Simulation summary

Compound, Space group, System, Functional, Result, measured
rubidium cadmium bromide, No. 194, -, PBE0, calculated smallest direct gap 4.489 eV, -
NbW₂ReSe₈, No. 156, +1.5% shear strain between [11-20] and [1-100], PBE+D3(BJ), density of states within about 0.4 eV of the Fermi level 0.383 states/eV per atom; spin polarisation near the Fermi level 11.24 %; largest spin moment on one atom 0.458 μB; energy relative to the unstrained cell 0.739 meV/atom; shear stress 0.774 GPa, -
CsCaBr3, P63/mmc, -, PBEsol, volume 36.3 Å³ per atom, -
beta-quartz silica, -, -, LDA, volume 13.4 Å³ per atom, volume 13.23 Å³/atom (diffraction)